formula; space group; theory; result; lab value
zinc monoselenide; -; GGA-PBEsol; "Hill-averaged shear modulus G_H 28.48 GPa; Young's modulus (Voigt–Reuss–Hill average) 74.53 GPa; C11 88.16 GPa; C12 53.28 GPa; C44 39.56 GPa; Poisson's ratio (Hill) 0.309"; shear modulus = 29.1 GPa, Young's modulus = 67.2 GPa (cubic), C11 = 80.96 GPa (cubic, single crystal, 298 K), C12 = 49 GPa (sphalerite, single crystal), C44 = 44.05 GPa (cubic, single crystal, 298 K), Poisson's ratio = 0.28 (zinc blende)
trigonal C2Hf2NTi; P-3m1, No. 164; GGA-PBEsol; "lowest optical phonon frequency at Γ (imaginary shown as negative) 105.8 cm⁻¹; phonon-limited basal-plane resistivity at 300 K 9.456 μΩ cm; c-axis ρ_e-ph at 300 K 16.71 μΩ cm; EPC constant λ 0.276; electronic mean free path at T = 300 K 14.06 nm"; -